DFT results

RuCuAl (F-43m), Mo substituting for Ru, 25% Mo | r2SCAN+SOC | net μ_spin per cell 1.993 μ_B | largest atomic spin magnetic moment 0.787 μ_B | largest absolute orbital contribution to an atom's magnetic moment 0.057 μ_B
trigonal Sn₃S₅Se (P31m) | HSE06+D3 | calculated lowest direct bandgap 2.425 eV | hole effective mass m_h* harmonically averaged over directions 3.632 m_e
SrAl2As2 (P63/mmc), (11-20) surface, 6.0 Å film | vdW-DF2 (remark: doubtful: it includes the strain energy of another functional's geometry) | surface energy per unit area 0.8 J/m^2
cubic AlSb (F-43m) | DFT (LDA) | calculated maximum gap around the Fermi energy 1.217 eV | calculated HOMO-LUMO energy gap ΔE_HL 1.217 eV; vs measured: band gap = 1.62 eV (cubic, 298 K)
trigonal Li₂BaCaP₂ (P-3m1) | DFT-PBEsol | electron effective mass m* 0.45 m_e
Mg2AuAg (Fm-3m), (110) surface, 11.5 Å film | HSEsol | WF 4.2 eV
Mg5S3Se2 (Immm) | DFT-PBEsol (remark: doubtful) | electron effective mass m* 0.32 m_e
Ni3In (P63/mmc), Cd substituting for In, 1 in 6 | r2SCAN+rVV10 | substitution energy E_sub 0.8 eV
monoclinic In₄Al₂N₅As (Cm) | r2SCAN-L | mean density of states in a window of roughly ±0.4 eV centred on E_F 0.070 states/eV per atom
Lu2MnSe4 (Fd-3m), S substituting for Se, 6.25% S | hybrid DFT (HSE06) | calculated maximum gap around the Fermi energy 1.769 eV | calculated HOMO-LUMO energy gap ΔE_HL 1.769 eV | net μ_spin per cell 20 μ_B | largest atomic spin magnetic moment 4.584 μ_B
orthorhombic HfZr₂ (Cmcm), (0 0 1)-oriented surface, film thickness 12.7 Å | DFT (r2SCAN) | surface energy per unit area 1.8 J/m^2
cubic Nb₃Au (Pm-3n), Mo_Au, 1 of 8 replaced | DFT-PBEsol | mean density of states in a window of roughly ±0.4 eV centred on E_F 1.069 states/eV per atom
cubic TiNbV₄ (F-43m), neutral vanadium-on-titanium antisite defect, cell size N_atoms = 24 | DFT (r2SCAN) | mean density of states in a window of roughly ±0.4 eV centred on E_F 1.607 states/eV per atom
rhombohedral Cd₄HgSe₅ (R3m), (11-20)-oriented surface, film thickness 6.5 Å | DFT (LDA) | E_vac − E_VBM 5.8 eV
LaAu2 (Imma) | DFT (r2SCAN) | mean density of states in a window of roughly ±0.2 eV centred on E_F 0.758 states/eV per atom
CsIrS2 (P63/mmc), (11-20) surface, 9.4 Å film | DFT-PBEsol | calculated lowest direct bandgap 0.447 eV
trigonal Ga₄Al₄Te₃SeS₄ (P3m1) | rev-vdW-DF2 | energy of mixing ΔE_mix (reference states: GaAlTeS and GaAlSeS, both in space group P3m1) 1.533 meV per atom
cubic Sr₂TiRuO₆ (Fm-3m), V_Ru[0], cell size N_atoms = 40 | PBEsol+DMFT | largest screened d-shell local moment in the paramagnetic phase 2.161 μ_B | largest unscreened (instantaneous) d-shell local moment 2.527 μ_B
monoclinic Zr₃TiTe₈ (C2/m), V_Te[0] (site 3 of 4), 24-atom supercell, referenced to the pure elements | r2SCAN+D3(BJ) | formation energy E_f 3.1 eV
tetragonal Ti₂Pd₂In (P4/mbm), (1 0 0)-oriented surface, film thickness 7.4 Å | HISS (remark: doubtful: it includes the strain energy of another functional's geometry) | surface energy per unit area 1.9 J/m^2
cubic Cr₄SnSe₈ (F-43m) | TM | mean density of states in a window of roughly ±0.4 eV centred on E_F 0.295 states/eV per atom | spin polarisation in the vicinity of the Fermi level 74.52 % | largest atomic spin magnetic moment 2.933 μ_B
Bi2Sb4Se4Te5 (Cm) | PET-OMAD-S+D3(BJ) (machine-learned potential) | Hill-averaged shear modulus G_H 20.57 GPa | isotropic Young's modulus in the Voigt–Reuss–Hill (VRH) scheme 53.81 GPa | Poisson's ratio (Voigt–Reuss–Hill average) 0.308
tetragonal Ca₅AuZn₄ (P4/mmm), V_Ca[0] (site 2 of 3), cell size N_atoms = 40 | DFT (LDA) | mean density of states in a window of roughly ±0.4 eV centred on E_F 0.695 states/eV per atom
tetragonal HfSb₂ (P4/nmm) | hybrid DFT (HSE06) | V/N 24 Å³ per atom; vs measured: HfSb2 (Pnnm): volume = 24.00 Å³/atom (diffraction)